crystal & symmetry & system & functional & remark & mean atomic volume [Å³ per atom] & lab value \\
\hline
PbRuTeO6 & P312 & at 5 GPa & CAM-B3LYP & - & 13.7 & - \\
SnCaSr$_2$O & P4/mmm & - & MACE-MPA-0 (machine-learned potential) & - & 25.9 & - \\
SiC & Cmmm & -0.8% biaxial strain parallel to (001) & GFN1-xTB (tight binding) & - & 15.1 & unstrained SiC (R3m): volume 10.35 Å³/atom (diffraction) \\
TaNb5 & Cmmm & - & DFT-HSE06 & - & 17.9 & - \\
PbZnLiNaSe$_4$ & Pc & - & DFT-r2SCAN & - & 27.8 & - \\
InTi$_3$ & Pmmn & - & DFT-r2SCAN & - & 18.0 & - \\
SbTe & I4/mmm & - & HSEsol & - & 30.3 & - \\
In$_3$AuAs$_2$Te$_2$ & P$\bar{4}$m2 & under 2 GPa pressure & PBEsol+D4 & - & 28.8 & - \\
CoNiTa$_4$ & I422 & under uniaxial strain of +1% in the [001] direction & DFT-HSE06 & - & 15.4 & - \\
VHfWO$_6$ & P312 & - & DFT-r2SCAN & not the ground state & 11.1 & - \\
PtK$_2$S$_2$ & Cmc2$_1$ & - & DFT-PBEsol & - & 24.3 & PtK2S2 (Immm): volume 23.82 Å³/atom (diffraction) \\
Pt$_3$CaP & I4mm & - & rev-vdW-DF2 & - & 17.5 & - \\
β-Nb2C & P-31m & - & HSE12s & - & 13.8 & - \\
RhRuHfMg & F$\bar{4}$3m & - & DFT (LDA) & - & 15.1 & - \\
kesterite-type ZnCu$_2$GeTe$_4$ & - & -1.5% biaxial strain parallel to (001) & r2SCAN+D3(BJ)-ATM+SOC & - & 26.5 & - \\
Au$_3$FrS$_2$ & P$\bar{3}$m1 & - & DFT-PBEsol & - & 29.4 & - \\
Y2Zn4AlGa3 & C222 & - & r2SCAN+rVV10 & - & 17.7 & - \\
Li$_3$ClI$_2$ & Imm2 & - & PET-OMat-S+D3(BJ) (machine-learned potential) & - & 26.6 & - \\
Ga$_4$InSb$_3$As$_2$ & R3m & - & DFT-PBEsol & - & 27.3 & - \\
SnCd$_2$SiAsSb$_3$ & P1 & - & PET-OMat-S (machine-learned potential) & - & 32.0 & - \\
Zn$_3$CdO$_4$ & R$\bar{3}$m & - & DFT-r2SCAN & - & 10.6 & - \\
PdHf$_2$H$_2$ & I4/mmm & - & DFT-HSE06 & - & 12.6 & - \\
Ni2SiO4 & Fd-3m & -1.5% biaxial strain in the (111) plane & PET-OMat-S (machine-learned potential) & - & 9.4 & unstrained Ni2SiO4 (Fd-3m): volume 9.30 Å³/atom (293 K, diffraction) \\
Li$_2$NaI$_3$Br$_6$ & C2/m & - & DFT-HSE06 & - & 33.7 & - \\
Cd$_4$MgS$_5$ & Imm2 & - & BEEF-vdW & - & 25.9 & - \\
Au & - & - & DFT-r2SCAN & - & 17.5 & volume 16.88 Å³/atom (293 K, diffraction) \\
VW$_3$Si$_4$ & Pmmm & - & r2SCAN+D3(BJ) & - & 13.7 & - \\
NbNi2Si3 & P-4m2 & - & r2SCAN+rVV10 & - & 14.1 & - \\
LuAcNa$_2$Se$_4$ & P2/m & - & DFT-r2SCAN & - & 27.7 & - \\
Sr2AlVO6 & Fm-3m & - & MS2 & - & 11.0 & - \\
NaNCO & R3m & - & LAK & - & 13.2 & volume 13.93 Å³/atom (diffraction) \\
SrGeP$_2$O$_8$ & C2/m & - & SCAN+rVV10 & - & 12.0 & SrGeP2O8 (C2/c): volume 12.17 Å³/atom (293 K, diffraction) \\